[vdW-DF2] CaCu5-type Co5La in P6/mmm, ε_biax = -1% in the (0001) plane: N(E) within ~0.2 eV of EF = 1.599 states/eV per atom, DOS spin polarization near EF = -81.35 %, highest spin moment of any atom = 1.431 Bohr magnetons; vs observed: unstrained Co5La (P6/mmm): ordered moment = 1.6 μB (for Co, 293 K, time-of-flight neutron powder diffraction)
[LAK] MnNbPb in P-62m: N(E) within ~0.2 eV of EF = 0.552 states/eV per atom, DOS spin polarization near EF = 37.09 %, highest spin moment of any atom = 3.799 Bohr magnetons
[r2SCAN] HV2 in C222: N(E) within ~0.2 eV of EF = 0.639 states/eV per atom, mean magnitude of the group velocity on the Fermi surface = 3.525 10⁵ m/s
[SCAN] YAl3Sb4 in Pmm2: N(E) within ~0.2 eV of EF = 0.365 states/eV per atom
[revPBE] Si2TaV in Pmmm, P = 10 GPa: N(E) within ~0.2 eV of EF = 0.566 states/eV per atom
[PW91] Ti4CN3 in Cmmm, -1% biaxial strain in the (100) plane: N(E) within ~0.2 eV of EF = 0.363 states/eV per atom
[optB86b-vdW] CGe5 in P3m1: N(E) within ~0.2 eV of EF = 0.084 states/eV per atom
[PW91] W2CoNi in Pmmm, +2.25% biaxial strain in the (001) plane, other dimensions held: N(E) within ~0.2 eV of EF = 0.778 states/eV per atom, mean magnitude of the group velocity on the Fermi surface = 3.562 10⁵ m/s
[PBEsol] eta-Cu2In: N(E) within ~0.2 eV of EF = 0.173 states/eV per atom
[r2SCAN] B2 RuAl in Pm-3m: N(E) within ~0.2 eV of EF = 0.757 states/eV per atom, mean magnitude of the group velocity on the Fermi surface = 5.815 10⁵ m/s, Tm = 2609 K; vs observed: melting point = 2306 K
[revPBE] AlMoRu2 in Fm-3m, P = 9 GPa: N(E) within ~0.2 eV of EF = 0.912 states/eV per atom, mean magnitude of the group velocity on the Fermi surface = 2.476 10⁵ m/s
[SCAN] Heusler MnCo2Si in Fm-3m: N(E) within ~0.2 eV of EF = 0.276 states/eV per atom, mean magnitude of the group velocity on the Fermi surface = 5.698 10⁵ m/s, DOS spin polarization near EF = 99.72 %, highest spin moment of any atom = 3.114 Bohr magnetons; vs observed: ordered moment = 3.6 μB (L21, for Mn)
[GFN1-xTB (tight binding)] alpha-OTi (remark: doubtful: it relaxed to a cell whose proportions differ from the given one's by over 8%): N(E) within ~0.2 eV of EF = 1.278 states/eV per atom
[PBEsol] WC-type NTa: N(E) within ~0.2 eV of EF = 0.034 states/eV per atom, relative energy vs. the wurtzite polymorph = -441.4 meV/atom
[rSCAN] B2 AuZn: N(E) within ~0.2 eV of EF = 0.214 states/eV per atom
[r2SCAN] AsGa3Sb2 in P3m1: N(E) within ~0.2 eV of EF = 0.018 states/eV per atom
[PBE] C5Ta2V3 in P-6m2: N(E) within ~0.2 eV of EF = 0.964 states/eV per atom
[LAK] Ge2NiPd in Pmn2_1: N(E) within ~0.2 eV of EF = 0.290 states/eV per atom
[LDA] HfN3TiZr in Imm2: N(E) within ~0.2 eV of EF = 0.377 states/eV per atom
[PBEsol] AgAs3 in Pm-3m: N(E) within ~0.2 eV of EF = 0.629 states/eV per atom
[PBEsol] C2MnV in P-6m2, under uniaxial strain of -1% in the [0001] direction: N(E) within ~0.2 eV of EF = 0.372 states/eV per atom, mean magnitude of the group velocity on the Fermi surface = 2.363 10⁵ m/s, strain energy per atom = 1.846 meV/atom, stress along the uniaxial loading direction (positive for tension) = -6.918 GPa
[r2SCAN] Pt, P = 4 GPa: N(E) within ~0.2 eV of EF = 1.720 states/eV per atom, mean magnitude of the group velocity on the Fermi surface = 4.356 10⁵ m/s, Tm = 1711 K; vs observed: Pt (Fm-3m) at ambient pressure: melting point = 1755 °C (approximate)
[WC] CNNbV in R3m, ε_biax = -1.6% in the (0001) plane: N(E) within ~0.2 eV of EF = 0.418 states/eV per atom, mean magnitude of the group velocity on the Fermi surface = 4.736 10⁵ m/s
[PBE] BaSrFeBiSe6 in F-43m: N(E) within ~0.2 eV of EF = 0.887 states/eV per atom, DOS spin polarization near EF = -18.17 %, highest spin moment of any atom = 2.688 Bohr magnetons
[PBE] perovskite MoNaO3 (remark: doubtful): N(E) within ~0.2 eV of EF = 0.207 states/eV per atom
[PBEsol] C3GeSi3Sn in Cm, (001) plane strained biaxially by +2.25%, remaining dimensions unchanged: N(E) within ~0.2 eV of EF = 0.127 states/eV per atom, strain energy per atom = 14.04 meV/atom, half-trace of the in-plane stress tensor (compression negative) = 6.819 GPa
[PBE] CoNi2Si6 in I4/mmm, ε_biax = +0.5% in the (110) plane: N(E) within ~0.2 eV of EF = 0.166 states/eV per atom, strain energy per atom = 0.400 meV/atom, half-trace of the in-plane stress tensor (compression negative) = 0.956 GPa
[PBEsol] S4TaW, 2D sheet, constrained to the TaWSe4 lattice: N(E) within ~0.2 eV of EF = 0.355 states/eV per atom
[r²SCAN+rVV10] C4HfNbTa2 in Cm, ε_biax = -0.75% in the (001) plane: N(E) within ~0.2 eV of EF = 0.289 states/eV per atom
[PBEsol] AsGa3P2 in P-3m1, constrained to the In3P2As lattice: N(E) within ~0.2 eV of EF = 0.536 states/eV per atom
[AM05] AlN5Nb4 in R-3m: N(E) within ~0.2 eV of EF = 0.383 states/eV per atom
[PBEsol] Cd2MoSiO6 in Fm-3m: N(E) within ~0.2 eV of EF = 0.330 states/eV per atom, DOS spin polarization near EF = 67.76 %